DFT results

Within r²SCAN, W2RuCu (Cmmm) is found to have a volume per atom of 14.2 Å³/atom.
Within B1WC, Ba2ZnSeO6 (Fm-3m) (+2.4% biaxial strain in the (001) plane) is found to have a volume per atom of 12.6 Å³/atom.
AlRu$_3$Ta$_4$ (#123) was studied in PET-OMAD-S (machine-learned potential), where its incompressibility equals 213 GPa.
Cd$_2$AgCuBa$_2$S$_5$ (#8) was studied in PBEsol, where its longitudinal wave speed c$_L$ in a polycrystal equals 3.687 km/s, its transverse elastic wave velocity in the polycrystal equals 1.941 km/s and its elastic Debye temperature θ$_D$ equals 228.4 K.
Within r2SCAN+D3(BJ), MoW$_3$S$_4$O$_4$ (#6) (-1% uniaxial strain along [100]) is found to have a longest center-to-vertex distance in the W coordination polyhedron of 2.067 Å and an average lateral strain of 0.253 %.
Within r²SCAN, Ga$_5$InP$_6$ (#25) is found to have a formation energy per atom of -0.49 eV per atom.
Within PBEsol, Co$_6$MoTa (#123) (remark: without LO-TO splitting) is found to have a highest phonon wavenumber at q = 0 (without LO–TO splitting) of 278 cm⁻¹.
Al$_2$GaP$_2$As (#119) (+3% uniaxial strain along [110]) was studied in r²SCAN (remark: without LO-TO splitting), where its highest phonon wavenumber at q = 0 (without LO–TO splitting) equals 441 cm⁻¹.
Within PBEsol, A15 IrV$_3$ (+1.5% uniaxial strain along [001]) is found to have a volume per atom of 13.3 Å³/atom. In experiments on unstrained IrV3 (Pm-3n), the volume is 13.70 Å³/atom (diffraction).
Within PBEsol, CsCl-type potassium hydride (-2.4% biaxial strain in the (001) plane) is found to have a lowest Γ-point phonon frequency excluding acoustic modes (imaginary reported as negative) of 470.2 cm⁻¹, a direction-averaged optical dielectric constant of 3.286, a directionally averaged long-wavelength refractive index of 1.813 and an extraordinary minus ordinary refractive index of 0.009. Measurements on unstrained KH (cubic, Fm-3m) find a refractive index of 1.453 (at 589 nm).
PtHf$_2$S$_5$Se (#156) (+2% uniaxial strain along [1-100], other dimensions held) was studied in PET-MAD-S 1.6+D3(BJ) (machine-learned potential) (remark: without LO-TO splitting), where its highest phonon wavenumber at q = 0 (without LO–TO splitting) equals 336 cm⁻¹.
ZnSiN2 (R-3m) (+2.4% uniaxial strain along [0001]) was studied in PBEsol+D3(BJ), where its hole conductivity effective mass (directional harmonic mean) equals 0.659 m₀.
MgS (F-43m) was studied in r2SCAN+D4, where its static relative permittivity equals 6.2. As measured, MgS (rock salt, Fm-3m) has a static permittivity of 11.
Ba2Cu2STeSe (Cm) (+2% biaxial strain in the (001) plane) was studied in TASK, where its calculated direct band gap equals 1.867 eV.
Within GAM, Hg$_4$SSe$_2$Te (#115) is found to have a lowest Γ-point phonon frequency excluding acoustic modes (imaginary reported as negative) of 11.87 cm⁻¹.
Within PBEsol, Cd$_3$MgSeTe$_3$ (#160) (+3.6% shear strain between [11-20] and [0001]) is found to have a calculated bandgap energy of 0.75 eV.
Within OFR2, zirconium monogermanide (#63) is found to have a DOS within ~0.2 eV of E$_F$ of 0.355 states/eV per atom, a Fermi velocity averaged over the Fermi surface of 3.885 10⁵ m/s and an energy difference ΔE with respect to the Fm$\bar{3}$m phase of -10.40 meV per atom.
Within PBEsol, ZnCuLa$_2$Si$_2$ (#38) is found to have a volume per atom of 21.3 Å³/atom.
Within HSE06, AlGa$_3$PAs$_3$ (#160) (at 6 GPa) is found to have a volume change of -6.543 %.
Within rVV10, LaBr2 (R3m) is found to have a lowest Γ-point phonon frequency excluding acoustic modes (imaginary reported as negative) of 90.94 cm⁻¹.
Swarts reagent (#40) was studied in r2SCAN+rVV10, where its calculated direct band gap equals 5.305 eV.
Within SCAN+rVV10, trigonal BaSi2 (P-3m1) is found to have a DOS within ~0.2 eV of E$_F$ of 0.269 states/eV per atom and a Fermi velocity averaged over the Fermi surface of 5.726 10⁵ m/s.
Within PET-OMat-S (machine-learned potential), CoPtO$_2$ (#166) (at 5 GPa) is found to have a volume per atom of 10.2 Å³/atom.
Within PBEsol, InAl$_8$ (#139) is found to have a volume per atom of 17.3 Å³/atom.
Within PBEsol, manganese disilicide (#181) is found to have a net magnetic moment μ of 0.33 μ_B/atom.
Mn$_2$HgCd$_3$Te$_6$ (#156) was studied in LDA (remark: not the ground state), where its net magnetic moment μ equals 0.83 μ_B/atom.
TiBaLi$_2$O$_4$ (#121) (+1.5% uniaxial strain along [001], other dimensions held) was studied in HSE06, where its calculated direct band gap equals 6.189 eV.
ordered Cd$_{0.4}$Hg$_{0.6}$Te (#160) was studied in PBEsol (remark: without LO-TO splitting), where its highest phonon wavenumber at q = 0 (without LO–TO splitting) equals 152 cm⁻¹.
BiAgLi$_2$Cl$_6$ (#146) was studied in HSE06, where its calculated direct band gap equals 4.590 eV.
Al$_2$BP$_2$As (#119) (-0.8% biaxial strain in the (001) plane) was studied in DSH, where its calculated direct band gap equals 1.697 eV.
AlNb$_2$Zr (#123) was studied in r²SCAN, where its bulk resistivity at room temperature equals 47.7 micro-ohm cm.
HfGeSe (#129) was studied in PET-OMAD-S (machine-learned potential), where its formation energy per atom equals -1.03 eV per atom.